DFT results

Task: estimate the PBEsol result for a two-dimensional crystal of MoSSe (-2% biaxial strain in its plane).
Answer: electron affinity 3.93 eV

Task: estimate the PBEsol result for monoclinic Ge2NbReSi2 (space group Cm).
Answer: lattice parameter a 8.719 Å, cell parameter along the b axis 3.252 Å, c-axis lattice parameter 6.560 Å, theoretical density 9.258 g/cm³, nearest-neighbor distance averaged over all atoms 2.638 Å and conventional unit cell angle β 112.0 °

Q: What does PBEsol give for rhombohedral SSeSn2 (space group R-3m) (on the lattice of Pb2SSe)?
A: The nearest-neighbor distance averaged over all atoms is 2.991 Å and the mean bond length between the Sn site and its 6 nearest neighbours is 3.001 Å.

Q: What does vdW-DF give for rhombohedral C2TiV (space group R-3m) (-1% biaxial strain in the (11-20) plane)?
A: The electronic density of states near the Fermi level (within about 0.2 eV) is 0.415 states/eV per atom and the avg. Fermi velocity vF is 4.076 10⁵ m/s.

Task: estimate the TPSS result for trigonal PdPtSi (space group P3m1).
Answer: electronic density of states near the Fermi level (within about 0.2 eV) 0.280 states/eV per atom

Q: What does PBEsol give for a two-dimensional crystal of Sc2SeTe2 (-2.4% uniaxial strain in its plane, at right angles to a shortest lattice vector)?
A: The hole effective mass (harmonic mean over directions) is 0.159 m₀, the ΔE vs. the undeformed cell is 3.764 meV per atom and the uniaxial stress (tension positive) is -1.764 N/m.

Q: What does PBEsol give for tetragonal AgAuSb (space group P4/nmm) (on the lattice of AuCuSb)?
A: The electronic density of states near the Fermi level (within about 0.2 eV) is 0.288 states/eV per atom.

Task: estimate the MACE-MPA-0 (machine-learned potential) result for HgCdSTe (space group P3m1).
Answer: average volume per atom 31.9 Å^3/atom

Q: What does PBEsol give for monoclinic C5Ta6 (space group C2/m)?
A: The average volume per atom is 11.8 Å^3/atom.

Task: estimate the HSE06 result for tetragonal CO2Ti2 (space group I-4m2).
Answer: theoretical energy band gap 1.80 eV

Q: What does MACE-MPA-0 (machine-learned potential) give for rhombohedral As3Ga2In3P2 (space group R3m)?
A: The average volume per atom is 26.1 Å^3/atom.

Task: estimate the PET-MAD-S 1.6 (machine-learned potential) result for hexagonal F5SiY3 (space group P-62m) (remark: without LO-TO splitting).
Answer: highest-frequency Γ mode without LO–TO splitting 384 cm-1

Q: What does rev-vdW-DF2 give for CrCoCl6 (space group R3)?
A: The theoretical density is 3.233 g/cm³, the nearest-neighbor distance averaged over all atoms is 2.262 Å, the lattice parameter a is 5.829 Å, the c-axis lattice parameter is 16.95 Å and the mean bond length between the Co site and its 6 nearest neighbours is 2.252 Å.

Q: What does PBEsol give for CaAl2ZrO6 (space group R32)?
A: The theoretical density is 4.763 g/cm³, the nearest-neighbor distance averaged over all atoms is 1.932 Å, the lattice parameter a is 5.208 Å, the c-axis lattice parameter is 12.52 Å and the mean bond length between the Ca site and its 3 nearest neighbours is 2.232 Å.

Task: estimate the PBEsol result for LaYAl2O6 (space group R32).
Answer: theoretical energy band gap 4.51 eV

Experiment gives CdTe (F-43m) a volume of 34.01 Å³/atom (diffraction).
Task: estimate the PBEsol result for zinc-blende CdTe (space group F-43m).
Answer: average volume per atom 34.2 Å^3/atom

Q: What does PBEsol give for rhombohedral Au2ClI (space group R-3m)?
A: The average volume per atom is 23.0 Å^3/atom.

Task: estimate the PET-OMat-S (machine-learned potential) result for trigonal Be3HgS2Te2 (space group P3m1).
Answer: softest optical mode frequency at q = 0 (negative if unstable) 22.48 cm-1

Task: estimate the PBE result for hexagonal Hg (space group P6/mmm) (remark: doubtful).
Answer: electronic density of states near the Fermi level (within about 0.2 eV) 0.147 states/eV per atom

Task: estimate the r2SCAN result for monoclinic Mo3W (space group P2/m) (+2.4% uniaxial strain along [001]).
Answer: average volume per atom 15.9 Å^3/atom

Q: What does PBEsol give for Al4P2BiSb (space group Pmm2) (+2.4% uniaxial strain along [010], other dimensions held)?
A: The softest optical mode frequency at q = 0 (negative if unstable) is 45.01 cm-1.

Q: What does LDA give for rhombohedral CdO6Sn2Zn (space group R3) (-1.6% biaxial strain in the (0001) plane)?
A: The hole effective mass (harmonic mean over directions) is 2.523 m₀.

In the lab, unstrained Cl6Rb2Te (Fm-3m) shows a volume of 29.66 Å³/atom (diffraction).
Task: estimate the PET-MAD-S 1.6 (machine-learned potential) result for vacancy-ordered double perovskite Cl6Rb2Te (-3.6% biaxial strain in the (001) plane).
Answer: average volume per atom 29.1 Å^3/atom

Q: What does PBEsol give for TeSe3 (space group P4/mmm)?
A: The theoretical energy band gap is 0.00 eV.